DFT results

Calculations on Tb2Ti2O5S2 (I4/mmm, tetragonal) with HSE06 (remark: 4f levels left out) yield a calculated band-gap energy of 1.84 eV.
Calculations on NaBH4 (F-43m, cubic) with HSE06 yield a calculated band-gap energy of 7.97 eV.
With GGA-PBE, we obtain for NbMoBC (Cmcm, orthorhombic) a calculated band-gap energy of 0.00 eV.
With r²SCAN+rVV10, we obtain for Cs2PdS2 (Immm, orthorhombic) a calculated band-gap energy of 1.27 eV.
Measurements on FePS (P21/c) find a band gap of 0.25 eV (arsenopyrite type, ceramic, thermal gap, from data above 500 K, resistivity versus temperature). With HSE06, we obtain for FePS (P21/c, monoclinic) a calculated band-gap energy of 1.19 eV.
Calculations on GaCrSe3 (P-3m1) with r²SCAN+rVV10 yield a calculated band-gap energy of 0.06 eV.
Calculations on Ba2PtHfO6 (Fm-3m, cubic) with HSEsol yield a calculated band-gap energy of 3.63 eV.
Calculations on Mg7Zr3As4Se6 (P3m1, trigonal) (no spin) with r²SCAN+rVV10 yield a calculated band-gap energy of 0.00 eV.
With r²SCAN, we obtain for Ca2ZnGe (Pmn21, orthorhombic) a calculated band-gap energy of 0.00 eV.
Measurements on BaAg2SnSe4 (I222) find a band gap of 1.42 eV (298 K, diffuse reflectance). With HSEsol, we obtain for BaAg2SnSe4 (I222, orthorhombic) a calculated band-gap energy of 0.81 eV.
With DD-RSH-CAM with spin-orbit coupling, we obtain for Ca2(CN2)I2 (C2/m) a calculated band-gap energy of 6.04 eV.
Calculations on HgB4O7 (Pmn21, orthorhombic) with HSE06 yield a calculated band-gap energy of 3.57 eV.
Calculations on CsBeIrF6 (P21/m, monoclinic) with HSE06 yield a calculated band-gap energy of 3.88 eV.
Calculations on YMn6AlO9 (Cm) with r²SCAN+U yield a calculated band-gap energy of 1.41 eV.
Calculations on Bi2O2S (P4/nmm, tetragonal) with HSE06 yield a calculated band-gap energy of 1.32 eV.
With HSE06, we obtain for TlLuTe2 (R-3m, rhombohedral) a calculated band-gap energy of 0.96 eV.